We ran r2SCAN+rVV10 on NaSbS$_2$ in C2/c and found that its crystallographic density D$_x$ is 3.77 g/cm^3 and its E$_{coh}$ per atom is 3.28 eV per atom. In experiments on NaSbS2 (β, NaCl type, high-temperature modification, Fm-3m), the density is 3.6 g/cm³ (X-ray density).

We ran r2SCAN+rVV10 on Hf(SeO$_3$)$_2$ in R-3 and found that its modulus of elasticity in shear is 19 GPa and its elastic modulus is 42 GPa.

When Ta$_2$Se in C2/m is calculated with r²SCAN, the ρ(300 K) is 88.5 μΩ·cm.

When LiPdGa in P-3m1 is calculated with r²SCAN, the total magnetic moment per atom is 0.00 μB/atom.

When MgNb6O16 in Cm is calculated with GGA-PBEsol, the total magnetic moment per atom is 0.00 μB/atom.

We ran AMSET without the carriers' screening of phonons (r2SCAN's bands fitted to HSE06's, with spin-orbit coupling) on Mg6NiO8 in Fm-3m and found that its μ$_n$ at 600 K from AMSET is 6 cm² V⁻¹ s⁻¹, its AMSET power factor at 600 K and optimal electron doping is 4.3 μW/(cm K²), its thermoelectric power from AMSET for 10¹⁹ electrons/cm³ at 600 K is -427 μV/K, its maximum n-type thermoelectric figure of merit at 600 K for an assumed κ$_L$ is 0.23, its electron drift mobility along the second-best axis at T = 600 K from AMSET is 6 cm² V⁻¹ s⁻¹ and its polar optical phonon scattering rate of electrons in the pure crystal at 600 K is 256.5 per ps.

When ordered KTl$_2$LaSe$_{0.25}$S$_{2.75}$ in Pm is calculated with r2SCAN+rVV10, the V/N is 31.0 A^3/atom.

We ran r2SCAN+rVV10 on Sc$_2$S$_3$ in Fddd and found that its total magnetic moment per atom is 0.00 μB/atom.

When Na$_3$BaCa$_3$ in P-6m2 is calculated with r²SCAN, the transport spin polarisation P$_t$ (negative for minority spin) is 0.00 %, the lowest intraband plasma frequency over all polarization directions is 2.12 eV, the maximum plasma frequency over all directions is 2.74 eV, the ρλ product is 30.5 10⁻¹⁶ Ω m², the resistivity–mean free path product along the most favorable axis is 26.9 10⁻¹⁶ Ω m² and the ρ × λ (worst-case axis) is 41.5 10⁻¹⁶ Ω m².

When CaNb$_2$O$_6$ in Pnma is calculated with r²SCAN, the V/N is 12.4 A^3/atom. In experiments on CaNb2O6 (Pbcn), the volume is 12.41 Å³/atom (diffraction).

We ran r²SCAN on the (0 1 0) surface of GdMnCu$_4$ in Cmmm and found that its surface formation energy is 1.49 J/m².

We ran derived from AMSET without the carriers' screening of phonons (r2SCAN's bands fitted to HSE06's, with spin-orbit coupling), and from the phonons' Boltzmann equation (r2SCAN+rVV10) on PbZrS$_3$ in Pnma (temperature: 300) and found that its dimensionless figure of merit at 600 K, optimised over electron concentration, with the phonon thermal conductivity scaled from 300 K is 0.44.